Computed values

V2O5 [P4/n], point defect Va_{O}^0 / r2SCAN / change of the net moment by a vacancy 2 μB
Hf5C3N2 [R-3m] / r2SCAN / volume 12.2 Å³/atom
KGe3P3 [C2/m] / r2SCAN+rVV10 / bulk modulus 27 GPa
Hf5Ge2Si3O20 [I41/amd] / r2SCAN / bulk modulus 230 GPa
Zn5Al4S11 [P1] / HSE06 / theoretical band gap 3.85 eV
Hf5ZrN4 [Pmmm], dilute limit of Cu doping / r2SCAN / heat of solution of Cu 2.20 eV / heat of solution of Cu at saturation 2.65 eV / change of volume by one atom of Cu 13.6 Å³ / excess of the heat at saturation over that from the element 0.45 eV
Sc2Co3Ga [P63/mmc] / PBEsol / volume 13.6 Å³/atom
Tl4Sr5O7 [C2/m] / HSE06 / magnetic moment 0.00 μB/atom
Ta6SeS [P4mm] / r2SCAN+D4 / magnetic moment 0.00 μB/atom
MgSnN2 [I41/amd] / r2SCAN+rVV10 / density 6.41 g/cm³ / energy above competing phases 62 meV/atom / cohesive energy 4.22 eV/atom
Sn3GeO8 [C2/c] / r2SCAN / bulk modulus 212 GPa
Ho3Er3Ta4B20 [Cmmm], (512) surface / r2SCAN+rVV10 / work function 3.78 eV
LaAg7Al5 [Imm2] / r2SCAN / bulk modulus 96 GPa
GdCo2AsN (112) surface [Cmcm] / r2SCAN (remark: on the first side of (112), with the saddle 0.02 eV below the gas) / barrier to splitting gaseous NH3 in r2SCAN 0.00 eV
Pd3Hg2Se [Cmcm] / r2SCAN / formation energy -0.08 eV/atom
NaScZr2B5 [P-3m1] / r2SCAN / formation energy -0.82 eV/atom
Pb2Ti3O8 [R-3m] / HSE06 / theoretical least direct gap 3.28 eV
Yb6Mg2Sb2Te5 [R-3m] / HSE06 / theoretical least direct gap 1.59 eV
La4IrCu2Si3HBr [R3m] / r2SCAN / theoretical band gap 0.00 eV
Ca2SnGe3O9 [P-1] / r2SCAN / bulk modulus 58 GPa
wurtzite-stannite Cu2CdGeS4 [Pmn21] / HSE06 / theoretical least direct gap 1.67 eV / theoretical band gap with spin-orbit coupling 1.66 eV [experiment: band gap = 2.0 eV (wurtz-stannite, 300 K, average or recommended value), band gap = 2.05 eV (orthorhombic)]
Cs2K2Ni3F10 [I4/mmm] / HSE06 / theoretical band gap 6.19 eV
SrAgSF [P4/nmm] / a fit to the RPA's screening (on r2SCAN's bands) / inverse range of the screening 1.36 Å⁻¹
LuZnAsO [R-3m] / r2SCAN+rVV10 / density 8.29 g/cm³ / energy above competing phases 12 meV/atom / cohesive energy 5.01 eV/atom
orthorhombic InS [Pnnm] / HSEsol / theoretical least direct gap 2.48 eV / density 5.18 g/cm³ / energy above competing phases -42 meV/atom [experiment: smallest direct gap = 2.58 eV (orthorhombic, single crystal, 10 K, optical absorption), density = 5.18 g/cm³]
Ti5Sn17O38(AsO6)(AsO4) [C2] / r2SCANh / volume 11.5 Å³/atom
Mg21Ti6O26 [Fm-3m] / r2SCAN / electronic permittivity by r2SCAN 4.01
HfRe2N6 [I41/amd] / r2SCAN+rVV10 / theoretical band gap 0.70 eV
Al14Sb17 [R3m] / the study of doping limits (r2SCAN+rVV10, against HSE06's band edges) / p-type doping limit above the valence-band top 0.23 eV / n-type doping limit below the conduction-band bottom -0.05 eV / lower doping limit -0.05 eV
chalcopyrite InGaAs2 (116) surface / r2SCAN+rVV10 / surface energy 0.91 J/m2
GaVO4 [Cmcm] / r2SCAN+U+rVV10 / magnetic moment 0.00 μB/atom
CsSc4B4O2N [R3m] / r2SCAN / bulk modulus 151 GPa